hybrid DFT (HSE06) predicts that α-Zn₃V₂O₈ has a computed Eg^dir of 4.60 eV, a density ρ of 4.86 g/cm3 and an energy relative to the most stable decomposition products of 29 meV atom⁻¹. When it is measured, the band gap is 2.96 eV (powder, UV-vis absorption edge with integrating sphere) and the density is 5000 kg/m³.